Relaxed structures from a DFT study of La on In's site in InN (P63mc); neutral

They can include metastable forms, forms that only their symmetry keeps from distorting, and reference structures, such as a clean host or a free molecule. Many lattices were held, and may come from another functional.

A supercell with the defect (35 In, 1 La and 36 N atoms), relaxed in r2SCAN:
72
Lattice="10.6553 0 0 5.3277 9.2278 0 0 0 11.4581" pbc="T T T"
N 3.544 2.047 2.167
N 7.109 2.047 2.167
N 5.327 5.126 2.155
N 8.885 5.122 2.167
N 12.424 5.122 2.167
N 7.102 8.209 2.167
N 10.654 8.202 2.152
N 14.206 8.21 2.167
N 10.654 2.05 2.347
In 5.327 1.022 2.849
In 3.552 4.101 2.846
In 7.102 4.101 2.846
In 5.327 7.176 2.846
In 8.881 7.178 2.849
In 12.427 7.178 2.849
In 1.788 1.017 2.922
In 8.865 1.017 2.923
In 10.654 4.117 2.922
N 5.327 1.02 5.016
N 3.556 4.104 5.016
N 7.097 4.104 5.016
N 5.327 7.171 5.016
N 8.883 7.179 5.016
N 12.426 7.179 5.016
N 1.785 1.019 5.086
N 8.868 1.019 5.087
N 10.654 4.112 5.087
In 3.567 2.06 5.717
In 7.086 2.06 5.717
In 10.654 2.05 5.745
In 5.327 5.126 5.721
In 8.862 5.136 5.717
In 12.447 5.136 5.718
In 7.103 8.183 5.717
In 10.654 8.202 5.718
In 14.206 8.183 5.717
N 3.571 2.064 7.877
N 7.082 2.064 7.877
N 10.654 2.05 7.949
N 5.327 5.126 7.896
N 8.856 5.137 7.877
N 12.452 5.137 7.877
N 7.101 8.177 7.877
N 10.654 8.202 7.89
N 14.208 8.177 7.877
In 1.817 1.001 8.538
In 8.836 1 8.537
In 10.654 4.149 8.538
In 5.326 1.024 8.585
In 3.552 4.102 8.588
In 7.101 4.102 8.588
In 5.327 7.175 8.588
In 8.879 7.177 8.585
In 12.43 7.177 8.585
N 1.921 0.94 10.684
N 8.731 0.94 10.683
N 5.326 1.018 10.75
N 10.654 4.27 10.684
N 8.884 7.18 10.75
N 12.424 7.18 10.75
N 3.546 4.098 10.765
N 7.108 4.098 10.765
N 5.327 7.182 10.765
In 3.584 2.038 11.447
In 7.069 2.038 11.446
La 10.653 2.05 11.425
In 5.327 5.126 11.444
In 8.872 5.161 11.447
In 12.436 5.161 11.447
In 7.13 8.179 11.447
In 10.654 8.202 11.436
In 14.179 8.179 11.447

A supercell with the defect (95 In, 1 La and 96 N atoms), relaxed in r2SCAN:
192
Lattice="14.2071 0 0 7.1036 12.3037 0 0 0 17.1871" pbc="T T T"
N 3.55 2.048 2.162
N 10.655 2.048 2.162
N 7.103 2.052 2.167
N 5.325 5.125 2.162
N 8.88 5.125 2.162
N 12.432 5.126 2.162
N 15.98 5.126 2.162
N 7.103 8.204 2.161
N 10.653 8.201 2.168
N 14.206 8.2 2.159
N 17.76 8.201 2.167
N 8.88 11.279 2.162
N 12.429 11.279 2.159
N 15.984 11.279 2.159
N 19.533 11.279 2.162
N 14.206 2.05 2.329
In 14.206 10.252 2.847
In 1.793 1.015 2.905
In 5.328 1.024 2.857
In 8.877 1.024 2.857
In 12.412 1.014 2.906
In 3.549 4.099 2.853
In 7.103 4.102 2.853
In 10.657 4.099 2.854
In 14.206 4.121 2.906
In 5.328 7.176 2.853
In 8.877 7.176 2.853
In 12.431 7.178 2.857
In 15.982 7.178 2.857
In 7.103 10.255 2.853
In 10.656 10.252 2.857
In 17.757 10.252 2.857
N 5.329 1.026 5.029
N 8.88 1.026 5.029
N 3.551 4.101 5.029
N 7.105 4.103 5.025
N 10.658 4.101 5.029
N 5.329 7.178 5.025
N 8.88 7.178 5.025
N 12.431 7.179 5.029
N 15.984 7.179 5.029
N 7.104 10.256 5.029
N 10.656 10.253 5.029
N 14.208 10.254 5.02
N 17.76 10.253 5.029
N 1.791 1.018 5.069
N 12.418 1.018 5.069
N 14.208 4.119 5.069
In 3.561 2.054 5.735
In 7.104 2.053 5.716
In 10.648 2.054 5.735
In 14.208 2.052 5.709
In 5.33 5.128 5.714
In 8.879 5.128 5.715
In 12.425 5.133 5.735
In 15.991 5.133 5.735
In 7.104 8.202 5.715
In 10.655 8.203 5.716
In 14.208 8.205 5.715
In 17.761 8.203 5.716
In 8.882 11.271 5.735
In 12.434 11.278 5.715
In 15.982 11.278 5.715
In 19.534 11.271 5.735
N 3.552 2.05 7.905
N 10.653 2.05 7.906
N 14.206 2.05 7.889
N 7.103 2.052 7.888
N 5.329 5.127 7.886
N 8.876 5.127 7.886
N 12.43 5.127 7.905
N 15.983 5.127 7.905
N 7.103 8.198 7.886
N 10.653 8.201 7.888
N 14.206 8.204 7.887
N 17.76 8.201 7.888
N 8.879 11.276 7.905
N 12.432 11.276 7.887
N 15.98 11.276 7.886
N 19.533 11.276 7.905
In 1.77 1.028 8.588
In 5.331 1.022 8.579
In 8.874 1.022 8.579
In 12.435 1.027 8.588
In 3.557 4.104 8.581
In 7.103 4.102 8.58
In 10.648 4.104 8.581
In 14.206 4.094 8.588
In 5.328 7.176 8.58
In 8.877 7.176 8.581
In 12.431 7.181 8.58
In 15.982 7.181 8.58
In 7.103 10.245 8.581
In 10.659 10.25 8.58
In 14.206 10.252 8.581
In 17.753 10.25 8.579
N 5.334 1.022 10.748
N 8.875 1.022 10.748
N 3.56 4.106 10.748
N 10.649 4.107 10.748
N 12.433 7.184 10.749
N 15.983 7.184 10.749
N 7.105 10.246 10.748
N 10.662 10.252 10.749
N 17.754 10.251 10.748
N 1.771 1.029 10.767
N 12.437 1.029 10.767
N 7.105 4.104 10.753
N 14.208 4.096 10.767
N 5.33 7.177 10.753
N 8.879 7.177 10.753
N 14.208 10.254 10.753
In 3.561 2.056 11.428
In 7.104 2.053 11.441
In 10.648 2.056 11.427
In 5.331 5.129 11.449
In 8.878 5.129 11.449
In 12.425 5.133 11.428
In 15.992 5.133 11.428
In 7.104 8.201 11.449
In 10.655 8.203 11.442
In 14.208 8.205 11.444
In 17.761 8.203 11.441
In 8.881 11.27 11.428
In 12.433 11.279 11.444
In 15.983 11.279 11.444
In 19.535 11.27 11.427
In 14.208 2.051 11.483
N 3.573 2.06 13.594
N 7.102 2.054 13.611
N 10.632 2.06 13.593
N 5.329 5.127 13.622
N 8.877 5.127 13.622
N 12.411 5.139 13.595
N 16.001 5.139 13.594
N 7.103 8.2 13.622
N 10.651 8.199 13.611
N 14.206 8.202 13.616
N 17.762 8.199 13.611
N 8.881 11.254 13.594
N 12.431 11.277 13.616
N 15.981 11.277 13.616
N 19.531 11.253 13.593
N 14.206 2.049 13.687
In 1.824 0.996 14.271
In 5.334 1.024 14.305
In 8.87 1.024 14.304
In 12.38 0.996 14.269
In 3.551 4.1 14.307
In 7.103 4.1 14.311
In 10.654 4.1 14.306
In 14.206 4.157 14.271
In 5.326 7.177 14.311
In 8.879 7.176 14.311
In 12.427 7.183 14.305
In 15.986 7.183 14.305
In 10.658 10.246 14.305
In 17.754 10.245 14.304
In 7.102 10.253 14.306
In 14.206 10.252 14.31
N 1.939 0.933 16.419
N 12.269 0.932 16.418
N 14.209 4.289 16.419
N 5.364 1.018 16.475
N 8.844 1.019 16.475
N 3.548 4.099 16.486
N 7.105 4.105 16.485
N 10.662 4.099 16.486
N 5.331 7.177 16.485
N 8.878 7.177 16.485
N 12.421 7.214 16.474
N 15.995 7.213 16.475
N 10.681 10.226 16.474
N 17.735 10.226 16.475
N 7.105 10.261 16.486
N 14.208 10.254 16.481
La 14.205 2.049 17.137
In 3.607 2.038 17.17
In 10.601 2.038 17.17
In 7.104 2.057 17.182
In 5.329 5.127 17.175
In 8.881 5.127 17.175
In 12.417 5.183 17.17
In 15.999 5.181 17.17
In 7.104 8.204 17.175
In 10.651 8.2 17.182
In 14.208 8.208 17.169
In 17.765 8.2 17.182
In 8.92 11.238 17.17
In 19.496 11.238 17.17
In 12.436 11.277 17.17
In 15.979 11.277 17.169

A supercell with the defect (35 In, 1 La and 36 N atoms), relaxed in HSE06 with r2SCAN's correction to the forces for the k-mesh:
72
Lattice="10.6243 0 0 5.3121 9.2009 0 0 0 11.4247" pbc="T T T"
N 5.309 5.109 2.147
N 10.621 8.175 2.145
N 3.532 2.038 2.158
N 7.085 2.038 2.158
N 8.856 5.105 2.158
N 12.386 5.105 2.158
N 7.079 8.182 2.158
N 14.162 8.182 2.158
N 10.621 2.041 2.334
In 5.308 1.016 2.839
In 3.539 4.087 2.835
In 7.078 4.087 2.835
In 5.308 7.152 2.835
In 8.852 7.155 2.839
In 12.388 7.154 2.839
In 1.781 1.011 2.909
In 8.836 1.011 2.909
In 10.621 4.102 2.909
N 5.316 1.021 5
N 3.55 4.095 5
N 7.082 4.095 4.999
N 5.316 7.154 4.999
N 8.861 7.161 5
N 12.395 7.161 5
N 1.784 1.02 5.067
N 8.847 1.019 5.067
N 10.628 4.103 5.067
In 10.628 2.048 5.724
In 3.561 2.057 5.698
In 7.071 2.057 5.698
In 5.316 5.115 5.701
In 8.842 5.124 5.698
In 12.414 5.124 5.699
In 7.087 8.164 5.698
In 10.628 8.182 5.698
In 14.169 8.164 5.698
N 10.62 2.041 7.921
N 3.558 2.055 7.852
N 7.059 2.055 7.852
N 5.309 5.109 7.87
N 8.829 5.119 7.852
N 12.413 5.119 7.852
N 7.079 8.152 7.852
N 10.621 8.176 7.864
N 14.164 8.152 7.852
In 1.808 0.996 8.512
In 8.808 0.995 8.511
In 10.62 4.134 8.511
In 5.308 1.019 8.556
In 3.539 4.087 8.56
In 7.078 4.087 8.56
In 5.309 7.152 8.56
In 8.85 7.154 8.557
In 12.391 7.154 8.556
N 1.918 0.942 10.653
N 8.709 0.94 10.652
N 5.314 1.018 10.716
N 3.541 4.089 10.731
N 7.091 4.089 10.731
N 10.628 4.259 10.652
N 5.315 7.165 10.731
N 8.863 7.162 10.716
N 12.392 7.162 10.716
In 3.578 2.036 11.41
In 7.051 2.036 11.41
La 10.625 2.047 11.388
In 5.316 5.115 11.409
In 12.405 5.15 11.41
In 8.851 5.15 11.41
In 7.114 8.159 11.41
In 10.628 8.182 11.401
In 14.141 8.158 11.41

A supercell with the defect (35 In, 1 La and 36 N atoms), relaxed in PBEsol with r2SCAN's correction to the forces for the k-mesh:
72
Lattice="10.6145 0 0 5.3072 9.1924 0 0 0 11.4318" pbc="T T T"
N 5.303 5.103 2.147
N 10.611 8.168 2.143
N 3.528 2.036 2.158
N 7.079 2.037 2.158
N 8.848 5.1 2.158
N 12.374 5.099 2.158
N 7.072 8.175 2.158
N 14.149 8.175 2.158
N 10.61 2.04 2.327
In 5.303 1.015 2.841
In 3.535 4.083 2.839
In 7.071 4.083 2.838
In 5.303 7.145 2.838
In 8.844 7.149 2.842
In 12.377 7.148 2.841
In 1.778 1.011 2.911
In 8.828 1.011 2.911
In 10.611 4.097 2.911
N 5.311 1.02 5.001
N 3.547 4.092 5.001
N 7.075 4.091 5.001
N 5.312 7.147 5
N 8.854 7.155 5.001
N 12.383 7.155 5.001
N 1.782 1.019 5.068
N 8.84 1.019 5.069
N 10.619 4.099 5.068
In 10.618 2.046 5.73
In 3.558 2.056 5.703
In 7.064 2.056 5.703
In 5.311 5.111 5.707
In 8.834 5.12 5.703
In 12.403 5.12 5.703
In 7.08 8.157 5.703
In 10.618 8.175 5.704
In 14.157 8.156 5.702
N 10.61 2.039 7.925
N 3.554 2.053 7.855
N 7.052 2.053 7.855
N 5.304 5.103 7.874
N 8.821 5.114 7.855
N 12.401 5.114 7.856
N 7.072 8.144 7.856
N 14.151 8.143 7.855
N 10.611 8.168 7.868
In 1.806 0.995 8.519
In 8.799 0.994 8.517
In 10.61 4.129 8.519
In 5.303 1.018 8.564
In 3.536 4.083 8.568
In 7.071 4.083 8.568
In 5.304 7.145 8.568
In 8.843 7.147 8.564
In 12.379 7.147 8.564
N 1.913 0.943 10.658
N 8.705 0.941 10.657
N 5.31 1.018 10.721
N 3.538 4.086 10.736
N 7.085 4.086 10.736
N 10.618 4.25 10.659
N 5.311 7.158 10.736
N 8.856 7.156 10.721
N 12.381 7.155 10.722
In 3.572 2.035 11.42
In 7.047 2.035 11.419
La 10.615 2.044 11.398
In 5.311 5.11 11.418
In 8.843 5.145 11.42
In 12.393 5.143 11.419
In 7.106 8.152 11.42
In 10.619 8.175 11.41
In 14.13 8.152 11.419
